Computed values

CrHf(BO3)2 [P-1] by PBE → density ρ 5.44 g/cc, energy above the lowest-energy combination of other phases 86 meV atom⁻¹, cohesive energy E$_{c}$ 6.65 eV/atom
LuHfC [P3m1] by r2SCAN → volume per atom 18 Å³/atom
MgMn$_{2}$Cr$_{2}$O$_{8}$ [C2/m] by r2SCAN → site magnetic moment (max.) 2.48 Bohr magnetons, μ$_{0M}$ 0.00 T, energy of the lowest non-ferromagnetic order relative to the ferromagnetic state -17 meV per magnetic atom
BaPb2I6 [R-3] by r²SCAN+rVV10 → density ρ 5.36 g/cc, energy above the lowest-energy combination of other phases 38 meV atom⁻¹, cohesive energy E$_{c}$ 3.05 eV/atom
RbMnIO$_{6}$ [P312] by r2SCAN → enthalpy of formation -1.2 eV/atom
TaMnSb$_{2}$ [P-3m1] by r2SCAN → anisotropy field μ0H_a (r2SCAN) -36.4 T, magnetic hardness parameter κ (r2SCAN) 0.00, upper limit of (BH)_max in r2SCAN 0 kJ/m³, r2SCAN saturation magnetization μ_0M_s 0.51 T
Tm$_{2}$ScAs$_{2}$ [P4/mbm] by PBE → enthalpy of formation -1.2 eV/atom
Os [P63/mmc] by r2SCAN → shear modulus G 280 GPa, modulus of elasticity 691 GPa; vs experiment: shear modulus = 275.2 GPa (single crystal, Hill average of measured single-crystal constants), Young's modulus = 675.2 GPa (single crystal, Hill average of measured single-crystal constants)